How well do first-principles methods describe Cs2KMoF6 (Fm-3m)?

Lattice constant a
- calculated, r²SCAN: 9.198 Å
- calculated, HSE: 9.281 Å
- experiment: 9.21 Å (powder, X-ray diffraction)

Density
- calculated, r²SCAN: 4.39 g/cm³
- calculated, HSE: 4.278 g/cm³
- calculated, r2SCAN+U: 4.36 g/cm³
- calculated, GGA-PBE: 4.17 g/cm³
- experiment: 4.32 g/cm³ (elpasolite, powder)